{"compound": "cristobalite-type boron phosphate", "system": "biaxially strained by +1.6% in the (001) plane", "method": "GGA-PBEsol", "electron effective mass m* [mₑ]": 0.58}
{"compound": "orthorhombic tridymite (silica)", "space_group": "C2221", "system": "ε_[010] = +4.5%, uniaxial", "method": "GGA-PBEsol", "electron effective mass m* [mₑ]": 0.56, "measured": "SiO2 (amorphous): electron mass 0.5 m_e (film, tunnelling effective mass, thermally grown thin oxide, Fowler-Nordheim tunnelling)"}
{"compound": "ordered Mg0.5Cd0.5S0.5Se0.5", "space_group": "Pmm2", "system": "ε_[010] = -0.5%, uniaxial", "method": "LAK", "calculated minimum vertical band gap [eV]": 2.577}
{"compound": "4H-silicon carbide", "system": "P63mc before relaxation", "method": "MEAM (force field)", "V/N [Å^3/atom]": 10.4, "measured": "SiC (24-layer polytype, R3m): volume 10.37 Å³/atom (diffraction)"}
{"compound": "ZrPCl", "space_group": "P3m1", "system": "biaxially strained by +1.6% in the (0001) plane", "method": "HSE06@PBE", "calculated Eg [eV]": 2.62}
{"compound": "cubic NaTaO3", "space_group": "Pm-3m", "system": "+4.5% shear strain between [110] and [001]", "method": "PBE0@PBE", "calculated minimum vertical band gap [eV]": 5.379, "measured": "unstrained NaTaO3 (perovskite, Pnma): band gap 4.0 eV (powder, solid-state synthesis at 850 °C)"}
{"compound": "ordered Hf0.5Zr0.5TaW", "space_group": "Pmma", "method": "PET-OMAD-S (machine-learned potential)", "heat of formation [eV/atom]": -0.05}
{"compound": "rutile nickel fluoride", "method": "GGA-PBEsol", "calculated Eg [eV]": 1.18, "measured": "band gap 9.0 eV"}
{"compound": "CrTi4NbN6", "space_group": "P-3m1", "method": "GGA-PBEsol", "lattice parameter a [Å]": 2.989, "c-axis lattice parameter [Å]": 14.52, "crystal density [g/cc]": 6.213, "mean nearest-neighbour distance [Å]": 2.094}
{"compound": "rutile TiO2", "space_group": "P42/mnm", "system": "-1.6% uniaxial strain along [001]", "method": "r²SCAN", "static εr": 278.3, "measured": "unstrained TiO2 (rutile, P42/mnm): static permittivity 173 (single crystal, along the principal crystal axis)"}
{"compound": "HgPNI2", "space_group": "Amm2", "system": "at p = 1 GPa", "method": "rev-vdW-DF2", "lattice parameter a [Å]": 3.928, "unit cell dimension b [Å]": 10.51, "c-axis lattice parameter [Å]": 7.046, "crystal density [g/cc]": 5.703, "mean nearest-neighbour distance [Å]": 2.237, "shortest I–neighbor distance in the first coordination shell [Å]": 3.014}
{"compound": "Sn2ScIn", "space_group": "Fm-3m", "method": "GGA-PBE", "remark": "without LO-TO splitting", "top zone-centre optical mode [cm⁻¹]": 100}
{"compound": "MgBr2", "space_group": "P63/mmc", "method": "GGA-PBEsol", "modulus of rigidity (Hill average) [GPa]": 7.75, "modulus of elasticity (Hill average) [GPa]": 21.41, "stiffness matrix element C11 [GPa]": 32.16, "stiffness matrix element C12 [GPa]": 30.42, "stiffness matrix element C13 [GPa]": 12.02}
{"compound": "ordered InP0.5Sb0.5", "space_group": "R3m", "method": "GGA-PBE", "Fermi-level density of states [states/eV per atom]": 0.028}
{"compound": "WSSe", "system": "sheet", "method": "r²SCAN", "lattice parameter a [Å]": 3.248, "mean nearest-neighbour distance [Å]": 2.455, "separation of the outermost nuclei along the surface normal [Å]": 3.223}
{"compound": "Ba2SrTi3O9", "space_group": "Pmm2", "method": "r²SCAN", "electron effective mass m* [mₑ]": 0.66}
{"compound": "GaAlS3", "space_group": "Pmn21", "method": "PBE+D3(BJ)", "calculated Eg [eV]": 1.38}
{"compound": "BeLa3PS4", "space_group": "P-43m", "method": "GGA-PBEsol", "V/N [Å^3/atom]": 24.9}
{"compound": "VNi12Ga3", "space_group": "P4/mmm", "method": "GGA-PBE", "heat of formation [eV/atom]": -0.30}
{"compound": "SrPbNb2O6", "space_group": "P4/mmm", "system": "ε_[001] = +1%, uniaxial", "method": "GGA-PBE", "electronic DOS in a window of about ±0.2 eV centered on the Fermi energy [states/eV per atom]": 0.325, "elastic strain energy [meV per atom]": 0.768, "uniaxial tensile stress (negative in compression) [GPa]": 2.346}
{"compound": "RuCoNi2Si8", "space_group": "P4mm", "system": "biaxially strained by -4.5% in the (100) plane", "method": "LDA", "electronic DOS in a window of about ±0.4 eV centered on the Fermi energy [states/eV per atom]": 0.296}
{"compound": "TiCu", "space_group": "R-3m", "method": "GGA-PBE", "electronic DOS in a window of about ±0.2 eV centered on the Fermi energy [states/eV per atom]": 1.240}
{"compound": "Ge5HfN8", "space_group": "I-4", "method": "GGA-PBEsol", "electron effective mass m* [mₑ]": 0.22}
{"compound": "ordered Ge0.5Si0.5O2", "space_group": "C2", "method": "GGA-PBE", "electron effective mass m* [mₑ]": 0.65}
{"compound": "TiNb3Co4", "space_group": "P4/mmm", "method": "GGA-PBE", "V/N [Å^3/atom]": 14.3}
{"compound": "LuMnHg2", "space_group": "P4/mmm", "system": "biaxially strained by +2% in the (100) plane", "method": "GGA-PBEsol", "V/N [Å^3/atom]": 20.3}
{"compound": "ordered ZnSe0.5Te0.5", "space_group": "P3m1", "system": "[1-100], [0001] shear strain component = +1.5%", "method": "GGA-PBEsol", "remark": "without LO-TO splitting", "top zone-centre optical mode [cm⁻¹]": 212}
{"compound": "Mg4As2Te", "space_group": "P-6m2", "method": "GGA-PBEsol", "V/N [Å^3/atom]": 29.4}
{"compound": "AuBiH4", "space_group": "Cmmm", "system": "at 6 GPa", "method": "LDA", "electronic DOS in a window of about ±0.2 eV centered on the Fermi energy [states/eV per atom]": 0.210}
{"compound": "Li2N2S3O3", "space_group": "C2", "system": "ε_[100] = +1%, uniaxial", "method": "PET-OMat-S (machine-learned potential)", "V/N [Å^3/atom]": 15.0}
{"compound": "ordered Si0.5Ge0.5", "space_group": "Cm", "system": "biaxially strained by +0.8% in the (001) plane", "method": "CHGNet 0.3.0 (machine-learned potential)", "elastic strain energy [meV per atom]": 0.469, "direction-averaged in-plane stress σip (positive for tension) [GPa]": 0.420}
{"compound": "tantalum pentoxide", "space_group": "Cmmm", "method": "SCAN", "directionally averaged hole effective mass (harmonic mean) [mₑ]": 2.198}